Simulation summary

KZn4(BO3)3 in P2/c by HSEsol → volume 12.6 Å³ per atom [experiment: volume = 12.70 Å³/atom (diffraction)]
α-germanium telluride in R3m, #160 by PBEsol, at 300 K with vibrations, on the crystal relaxed again in that → volume 26.5 Å³ per atom [experiment: GeTe (Fm-3m): volume = 27.16 Å³/atom (diffraction)]
Heusler Co2MnSi by rev-vdW-DF2 → volume 11.0 Å³ per atom [experiment: volume = 11.09 Å³/atom (diffraction)]
SrBi2Nb2O9 in Cmc21 by vdW-DF3-opt2 → volume 13.8 Å³ per atom [experiment: volume = 13.53 Å³/atom (diffraction)]
cubic HoPt2 in Fd-3m, #227 by vdW-DF2 → volume 20.5 Å³ per atom [experiment: volume = 18.23 Å³/atom (diffraction)]
Nb (niobium) by vdW-DF-cx → volume 17.6 Å³ per atom [experiment: volume = 18.07 Å³/atom (diffraction)]
NiAs-type PtSn in P63/mmc, #194 by vdW-DF3-opt2 → volume 20.5 Å³ per atom [experiment: volume = 19.91 Å³/atom (diffraction)]
AlB2-type ZrB2 in P6/mmm by rVV10 → volume 10.4 Å³ per atom [experiment: volume = 10.18 Å³/atom (diffraction)]
γ-nickel orthosilicate by optB88-vdW → volume 9.5 Å³ per atom [experiment: volume = 9.30 Å³/atom (296 K, diffraction)]
cubic GaPd2Zr in Fm-3m, #225 by MS2 → volume 16.3 Å³ per atom
hexagonal Mn5Si3 in P63/mcm by revPBE+D3 → volume 11.0 Å³ per atom [experiment: volume = 12.38 Å³/atom (diffraction)]
Ba2V2Te2O11 in P21/m by DFT (r2SCAN) → volume 16.3 Å³ per atom [experiment: volume = 16.18 Å³/atom (293 K, diffraction)]
alpha-ThSi2-type lanthanum disilicide by revPBE+D3 → volume 20.5 Å³ per atom
orthorhombic CsO6ScSe2 in Pnma, #62 by vdW-DF3-opt2 → volume 16.9 Å³ per atom [experiment: volume = 17.12 Å³/atom (298 K, diffraction)]
orthorhombic CsErSe3Zn in Cmcm, #63 by MS2 → volume 29.7 Å³ per atom [experiment: volume = 29.45 Å³/atom (153 K, diffraction)]
zircon-type YAsO4 in I41/amd by DFT-PBE → volume 13.5 Å³ per atom [experiment: volume = 12.40 Å³/atom (diffraction)]
sylvanite (AgAuTe4) by MS2 → volume 27.2 Å³ per atom [experiment: volume = 27.81 Å³/atom (diffraction)]
H4B2O4 in P21/c by DFT-PBE (remark: it relaxed far from the starting structure) → volume 11.5 Å³ per atom [experiment: volume = 8.98 Å³/atom (273 K, diffraction)]
Ba2YCu3O7 in Pmmm by r2SCAN+rVV10 → volume 13.1 Å³ per atom [experiment: volume = 13.24 Å³/atom (diffraction)]
L12 ErPt3 by optB88-vdW → volume 17.2 Å³ per atom [experiment: volume = 16.63 Å³/atom (diffraction)]
monoclinic B3Cd4GdO10 in Cm, #8 by optB88-vdW → volume 12.2 Å³ per atom [experiment: volume = 12.04 Å³/atom (293 K, diffraction)]
rhombohedral Tl2S (thallium(I) sulfide) in R3, #146 by rVV10 → volume 30.7 Å³ per atom [experiment: volume = 28.91 Å³/atom (diffraction)]
B2 RhY by revTPSS → volume 19.6 Å³ per atom [experiment: volume = 19.77 Å³/atom (diffraction)]
K3Cr2P3S12 in P21/c by r2SCANh → volume 27.3 Å³ per atom [experiment: volume = 26.15 Å³/atom (diffraction)]
tetragonal ClMoNa3O4 in P4/nmm, #129 by BLYP → volume 17.7 Å³ per atom [experiment: volume = 16.66 Å³/atom (296 K, diffraction)]
orthorhombic IrS2 (iridium disulfide) in Pnma, #62 by r2SCAN0 → volume 16.4 Å³ per atom [experiment: volume = 16.54 Å³/atom (diffraction)]
C15 cerium dialuminide by B3LYP → volume 22.7 Å³ per atom [experiment: volume = 21.74 Å³/atom (diffraction)]
triclinic Cu6La4MnS10 in P-1, #2 by PBE0 → volume 19.5 Å³ per atom [experiment: volume = 19.36 Å³/atom (diffraction)]
hexagonal As2EuIn2 in P63/mmc, #194 by DFT (r2SCAN) → volume 27.8 Å³ per atom [experiment: volume = 27.42 Å³/atom (90 K, diffraction)]
orthorhombic Cs2HgSe2 in Pbam, #55 by vdW-DF3-opt2 → volume 39.8 Å³ per atom [experiment: volume = 39.83 Å³/atom (100 K, diffraction)]
α-tantalum hemicarbide in P-3m1, #164 by PET-OMat (a learned potential that was trained on PBE), at its own relaxed structure and not DFT's → volume 13.9 Å³ per atom [experiment: volume = 13.77 Å³/atom (293 K, diffraction)]
cubic CaTiO3 in Pm-3m by vdW-DF-cx → volume 11.4 Å³ per atom [experiment: CaTiO3 (Pnma): volume = 11.18 Å³/atom (diffraction)]